{"formula": "alpha-PbO2-type GeO2", "sg": "Pbcn", "case": "(100) surface, 8.6 Å film", "xc": "rigid-ion Morse (force field)", "specific surface energy [J m⁻²]": 2.82}
{"formula": "monoclinic Al1 N2 Sc1", "sg": "C2/m", "case": "(010) surface, 4.5 Å thick film", "xc": "BLYP", "electron affinity (EA) [eV]": 2.89}
{"formula": "ScTi3N4", "sg": "Pm-3m", "case": "Mg substituting for Ti, 1 in 12", "xc": "PBE", "unit-cell parameter a [Å]": 4.316, "avg. dopant–NN distance (6 neighbors) [Å]": 2.193, "lattice volume change on a per-atom basis [%]": 0.360}
{"formula": "Ti3AlC2 MAX phase", "case": "Zr_Ti (3-fold site), 1 out of 24", "xc": "r²SCAN", "unit-cell parameter a [Å]": 3.081, "c-axis lattice parameter [Å]": 18.69, "avg. dopant–NN distance (3 neighbors) [Å]": 2.197, "lattice volume change on a per-atom basis [%]": 1.121}
{"formula": "rock-salt CdO", "case": "(110) surface, 20.3 Å thick film", "xc": "SevenNet-l3i5 (machine-learned potential)", "specific surface energy [J m⁻²]": 1.14, "experiment": "CdO (Fm-3m): mean surface energy 0.5 J/m² (rough surface enthalpy from heat of dissolution of powder, heat of solution calorimetry)"}
{"formula": "hexagonal Ag2 Au3 Eu1", "sg": "P6/mmm", "xc": "PBEsol", "theoretical density [g/cm3]": 13.10, "average nearest-neighbor distance [Å]": 2.847, "unit-cell parameter a [Å]": 5.535, "c-axis lattice parameter [Å]": 4.581, "average distance d_avg from Au to the 6 nearest atoms [Å]": 2.776, "average distance d_avg from Ag to the 6 nearest atoms [Å]": 2.793}
{"formula": "CdHgSeTe", "sg": "R3m", "xc": "MS2", "remark": "doubtful: it includes the strain energy of another functional's geometry", "formation enthalpy [eV per atom]": -0.31}
{"formula": "orthorhombic Ge7 Si1", "sg": "Amm2", "case": "Ga_Ge (site 4 of 5), 1 out of 28", "xc": "r²SCAN", "substitutional energy [eV]": 0.05}
{"formula": "beta-WB", "sg": "Cmcm", "case": "(001) surface, 7.8 Å film", "xc": "PBE", "electron work function [eV]": 4.60}
{"formula": "rhombohedral Cd2 Se1 Te1", "sg": "R3m", "case": "(11-20) surface, 6.7 Å thick film", "xc": "PBEsol", "VBM depth below vacuum [eV]": 5.41}
{"formula": "Al1 As1", "case": "(110) thin film, around 8 angstroms thick, outermost arsenic swapped out for phosphorus", "xc": "r²SCAN", "electron affinity (EA) [eV]": 4.28}
{"formula": "rhombohedral Au3 S1 Se5 Y3", "sg": "R3", "xc": "PET-OMat-S (machine-learned potential)", "bulk elastic modulus [GPa]": 33}
{"formula": "Bi3SbTe4Se2", "case": "sheet", "xc": "PBE", "average nearest-neighbor distance [Å]": 2.996, "separation of the outermost nuclei along the surface normal [Å]": 7.427, "unit-cell parameter a [Å]": 4.316, "lattice constant b [Å]": 7.486, "average distance d_avg from Bi to the 6 nearest atoms [Å]": 3.143, "average distance d_avg from Sb to the 6 nearest atoms [Å]": 3.027}
{"formula": "monoclinic Cd2 Mg8 S8 Se1 Te1", "sg": "Pm", "xc": "PBEsol", "V/N [A^3/atom]": 24.3}
{"formula": "SnOS", "sg": "P213", "case": "(001) surface, 11.5 Å film", "xc": "revTPSS", "electron affinity (EA) [eV]": 5.08}
{"formula": "trigonal Al2 C4 Ta3 Ti3", "sg": "P3m1", "case": "Hf_Ti (site 2 of 3), 16.7% Hf doping", "xc": "PBE", "unit-cell parameter a [Å]": 3.113, "c-axis lattice parameter [Å]": 18.86, "avg. dopant–NN distance (6 neighbors) [Å]": 2.294, "lattice volume change on a per-atom basis [%]": 1.648}
{"formula": "δ′-Ti2N", "case": "O_i^{×}, calculated in a cell of 30 atoms", "xc": "LDA", "average DOS within approximately ±0.4 eV of the Fermi level [states/eV per atom]": 0.481}
{"formula": "trigonal Hf1 N3 Ti1 Zr1", "sg": "P3m1", "case": "v_Zr^{×}, vs. pure elements, 24 atoms/cell", "xc": "r²SCAN", "E_f [eV]": 2.35}
{"formula": "rhombohedral C4 Nb3 Zr1", "sg": "R-3m", "case": "W_Zr, 1 out of 4", "xc": "r²SCAN", "average DOS within approximately ±0.4 eV of the Fermi level [states/eV per atom]": 0.343}
{"formula": "rock-salt YN", "sg": "Fm-3m", "case": "(110) surface, 10.3 Å thick film", "xc": "r²SCAN", "theoretical minimum direct band gap [eV]": 1.008, "experiment": "bulk YN (Fm-3m): smallest direct gap 1.45 eV (powder, optical absorption edge)"}
{"formula": "Ge5SSe2Te2", "sg": "Cm", "case": "(010) surface, 4.0 Å film", "xc": "revTPSS", "electron affinity (EA) [eV]": 3.98}
{"formula": "rhombohedral As1 Ga2 In2 P3", "sg": "R3m", "xc": "LAK", "theoretical maximum bandgap in the neighbourhood of the Fermi energy [eV]": 1.080, "theoretical HOMO-LUMO gap [eV]": 1.080}
{"formula": "w-BN", "sg": "P63mc", "case": "(10-10) surface, 6.6 Å thick film", "xc": "PW91", "electron affinity (EA) [eV]": 1.39, "experiment": "BN (cubic, F-43m): electron affinity -0.3 eV"}
{"formula": "GaAl2P3", "sg": "I-4m2", "case": "(100) surface, 7.8 Å film", "xc": "r²SCAN+D3(BJ)", "electron affinity (EA) [eV]": 4.23}